Simulation summary

As₄Ga₇PSb₂ (R3m) by r²SCAN0+SOC => calculated VBM–CBM gap 1.01 eV
ringwoodite (Mg₂O₄Si), -3.6% (001) biaxial strain by PBE0-1/3 => calculated smallest direct gap 9.067 eV; vs experimental value: unstrained Mg2O4Si (forsterite, Pnma): band gap = 8.4 eV (single crystal)
HgSc₂Se₂Te₂ (C2), +3% (001) biaxial strain by HSE06 hybrid DFT => calculated VBM–CBM gap 1.80 eV
WC-type NNb (P6̄m2), at 7.5 gigapascals by r²SCAN+rVV10 => V/N 10.8 Å^3/atom; vs experimental value: NNb (P-6m2) at ambient pressure: volume = 10.44 Å³/atom (diffraction)
AuIrS2 (R-3m), +2% uniaxial strain along [0001] by r2SCAN meta-GGA => V/N 19.4 Å^3/atom
Pt3Al (Pm-3m), +0.8% biaxial strain in the (110) plane by DFT (PBEsol) => minimum optical phonon frequency ω_min at the Γ point (imaginary modes negative) 96.09 cm⁻¹
HfN₄V₃ (I4/mmm) by r²SCAN+D3(BJ) => calculated VBM–CBM gap 0.00 eV
Mg3Ir2PtIn3 (P-62m) by WC => density of states within about 0.2 eV of the Fermi energy 0.444 states/eV per atom